According to vdW-DF2, VOCl [Pmmn] (-0.8% biaxial strain in the (001) plane) has a volume of 17 Å^3/atom. Measurements on unstrained VOCl (Pmmn) find a volume of 16.44 Å³/atom (diffraction).
According to PBE, hexagonal Ni₂In [P6₃/mmc] has a volume of 14 Å^3/atom. As measured, it has a volume of 12.97 Å³/atom (diffraction).
At the WC level, fluorite-type platinum dialuminide [Fm-3m] shows a volume of 17 Å^3/atom. In the lab, PtAl2 (Fm-3m) shows a volume of 17.20 Å³/atom (diffraction).
At the r²SCAN level, barium zirconium lead oxide (Ba₂ZrPbO₆) [P4/mmm] (uniaxial [001] strain of +1%) shows a volume of 15 Å^3/atom.
At the SevenNet-l3i5 (machine-learned potential) level, calcium ruthenium niobium oxide (Ca₂RuNbO₆) [I4/m] shows a volume of 12 Å^3/atom.
At the r²SCAN level, TaNb4N5 [Amm2] (+0.8% biaxial strain in the (001) plane) shows a volume of 11 Å^3/atom.
According to PET-OMAD-S (machine-learned potential), cubic perovskite CaMoO3 [Pm-3m] (at 12 GPa) has a volume of 11 Å^3/atom. When CaMoO3 (Pnma) at ambient pressure is measured, the volume is 11.84 Å³/atom (diffraction).
At the PET-OMat-S (machine-learned potential) level, Sr₂Au₂SiGe [Pmm2] shows a volume of 25 Å^3/atom.
At the PET-OMat-S+D3(BJ) (machine-learned potential) level, 4H-zinc sulfide ((0001) plane strained biaxially by +1.5%) shows a volume of 20 Å^3/atom. In the lab, unstrained ZnS (4-layer polytype, P63mc) shows a volume of 19.81 Å³/atom (diffraction).
At the r²SCAN level, GeBi2Se2Te2 [I-4m2] shows a volume of 31 Å^3/atom.
According to rSCAN, sodium gallium aluminum oxide (Na₂GaAlO₄) [C2/m] has a volume of 10 Å^3/atom.
At the MACE-MPA-0 (machine-learned potential) level, Hf3Nb3C4 [P3m1] shows a volume of 14 Å^3/atom.
At the r²SCAN level, indium gallium oxide (InGaO₃) [Cm] (uniaxial [001] strain of +0.8%) shows a volume of 12 Å^3/atom. When unstrained InGaO3 (P63/mmc) is measured, the volume is 11.42 Å³/atom (diffraction).
According to PBE, niobium zirconium nitride (Nb₅ZrN₆) [P-3m1] has a volume of 11 Å^3/atom.
At the MACE-MPA-0 (machine-learned potential) level, WSiC₂ [I-42d] shows a volume of 12 Å^3/atom.
At the PBEsol level, lithium tetrachloroaluminate [P-42c] shows a volume of 26 Å^3/atom. Measurements on LiAlCl4 (P21/c) find a volume of 24.63 Å³/atom (diffraction).